## monoclinic Ba₂LaNbO₆ [C2/m]
r2SCAN results
remark: doubtful
hole mass (harmonic mean over directions): 1.639 m_e

## Al4Bi2AsSb [P-42m]
PET-OMAD-S (machine-learned potential) results
lowest optical phonon at the zone centre (negative if imaginary): 43.34 cm⁻¹

## trigonal ordered In₀.₅Ga₀.₅Sb₀.₅As₀.₅ [P3m1]
MACE-MPA-0 (machine-learned potential) results
volume: 30.2 Å³/atom

## cubic Ag₂GaLi [Fm3̄m], on the lattice of LiAg2Al
PBEsol results
density of states within about 0.2 eV of the Fermi level: 0.266 states/eV per atom
mean Fermi velocity: 12.36 10⁵ m/s
shear modulus (Hill average): 31.79 GPa
Young's modulus (Hill average): 84.88 GPa
elastic constant C11: 101.9 GPa
elastic constant C12: 77.79 GPa

## BaTiO3 [P63/mmc], on the lattice of BaCoO3
PBEsol results
mean distance to the nearest neighbour: 2.108 Å
mean distance from the Ti site to its 6 nearest neighbours: 1.931 Å

## Pt [Fm-3m]
PBE results
bulk modulus: 246 GPa
experimental value: bulk modulus 278.3 GPa (298 K, isothermal)

## hexagonal ordered In₀.₅Ga₀.₂₅Al₀.₂₅O [P6̄m2]
MACE-MPA-0 (machine-learned potential) results
elastic constant C44: 35.37 GPa

## rhombohedral ordered YSc₀.₅Al₀.₅N₂ [R3̄m]
PBE results
density: 5.139 g/cm³
mean distance to the nearest neighbour: 2.279 Å
lattice constant a: 3.282 Å
lattice constant c: 31.77 Å
mean distance from the Al site to its 6 nearest neighbours: 2.201 Å

## monoclinic HfO₅W [Pm]
SevenNet-0 (machine-learned potential) results
volume: 14.3 Å³/atom

## ε-indium monoselenide, -2% biaxial strain in the (0001) plane
PBE+D3(BJ) results
remark: without LO-TO splitting
top optical phonon: 232 cm-1
experimental value: unstrained InSe (P-6m2): highest zone-centre phonon 226 cm⁻¹ (Raman scattering)

## hexagonal Mn₆ScSi₃Sn₃ [P6̄m2], +2.4% biaxial strain in the (0001) plane, other dimensions held
PBEsol results
mean distance to the nearest neighbour: 2.594 Å
shortest distance from Mn to its first shell of neighbours: 2.526 Å
longest distance from Mn to its first shell of neighbours: 2.696 Å

## hexagonal Lu₂Ni₁₂P₇ [P6̄], +1.5% biaxial strain in the (0001) plane
r2SCAN results
density of states within about 0.4 eV of the Fermi level: 0.505 states/eV per atom